Calculations on tetragonal Ag2CdSiTe4 in #121 with HSE06+D3 yield a net magnetization of 0.0 μB/atom.
Calculations on rhombohedral LaWN3 (lanthanum tungsten nitride) in #161 with HSE06 yield a V/N of 13 Å³ per atom.
With r2SCAN+rVV10, we obtain for the (010) face of triclinic CdSnGeAsP in #1 (remark: may be polar) a surface energy per unit area of 0.9 J/m^2.
Calculations on double perovskite Ba2CaTeO6 with a hybrid's calculation of manganese's light (HSE06 ΔSCF on r2SCAN+U's structure, scaled to measurement) yield a Mn²⁺ emission energy of 2.354 eV.
Experiment gives ScAlO3 (Pnma) a bulk modulus of 218 GPa (isothermal equation of state from diffraction to 5.2 GPa). With r2SCAN+rVV10, we obtain for ScAlO3 perovskite in Pnma a bulk modulus of 233 GPa.
Calculations on HfTaPd6 in P4/mmm with r2SCAN yield a shear modulus of 86 GPa and a modulus of elasticity of 227 GPa.
Calculations on the (213) face of tetragonal CoIr intermetallic in #141 with r2SCAN yield a vacuum work function of 4.9 eV.
Calculations on the (101) face of orthorhombic Sr2Au3Ge5 (strontium gold germanide) in #72 with r2SCAN yield a vacuum work function of 3.9 eV.
With r2SCAN, we obtain for orthorhombic Sr2Ni9Ga intermetallic in #65 a crystal density of 7.43 g/cm3, an E_compound − E_competing phases of 51 meV/atom, a cohesive energy Ec of 4.10 eV atom⁻¹ and a DOS at the Fermi level of 0.75 per eV per atom.
With HSEsol, we obtain for LaIn15Te8Se16 in P1 (no spin) a computed band gap Eg of 2.1 eV.
With r2SCAN, we obtain for orthorhombic Zn3(BO3)(PO4) in #33 a net magnetization of 0.0 μB/atom.
With r2SCAN, we obtain for cubic Pb6GeO8 in #216 a V/N of 21 Å³ per atom.
Calculations on ThIr2Si2 in P4/nmm with r2SCAN yield a V/N of 17 Å³ per atom.
With r2SCAN+rVV10, we obtain for the (011) face of orthorhombic Na2VO3 (sodium vanadium oxide) in #62 an electron affinity (semilocal DFT) of 0.45 eV and an ionisation potential from a semi-local functional of 1.85 eV.
Calculations on the (110) face of cubic BaPdSi (barium palladium silicide) in #198 with r2SCAN yield a surface energy per unit area of 0.9 J/m^2.
Calculations on Ga4Sb3N in P-43m with r2SCAN yield a crystal density of 5.81 g/cm3, an E_compound − E_competing phases of 337 meV/atom, a cohesive energy Ec of 2.98 eV atom⁻¹ and a DOS at the Fermi level of 0.38 per eV per atom.
In experiments on NaVO3 (Pnma), the density is 2.92 g/cm³ (β, metamunirite, calculated from unit cell, X-ray). With r2SCAN, we obtain for beta-NaVO3 in Pnma a crystal density of 2.96 g/cm3, an E_compound − E_competing phases of 10 meV/atom and a cohesive energy Ec of 5.35 eV atom⁻¹.
Calculations on monoclinic La15YMo8O48 (lanthanum yttrium molybdenum oxide) in #8 with HSE06 yield a computed band gap Eg of 5.0 eV.
Calculations on monoclinic Co16Ru47Hg intermetallic in #8 with r2SCAN yield an E_form of 0.2 eV atom⁻¹.
Calculations on the (010) surface of La2AgSe in Cmcm with r2SCAN yield a vacuum work function of 2.8 eV.
With HSE06, we obtain for monoclinic Ga4TiO8 (gallium titanium oxide) in #12 a computed band gap Eg of 4.3 eV.
Calculations on the (10-10) face of hexagonal Cu3Ga intermetallic in #194 with r2SCAN yield a molecular H2O adsorption energy (DFT, r2SCAN) of -0.35 eV.
In the lab, AgCrSe2 (R3m) shows a volume of 20.74 Å³/atom (300 K, diffraction). Calculations on rhombohedral AgCrSe2 (silver chromium selenide) in #160 with r2SCAN+rVV10 yield a V/N of 21 Å³ per atom.
With r2SCAN+rVV10, we obtain for tetragonal ordered AgIn0.5Ga0.5Te2 in #82 an E_form of -0.3 eV atom⁻¹.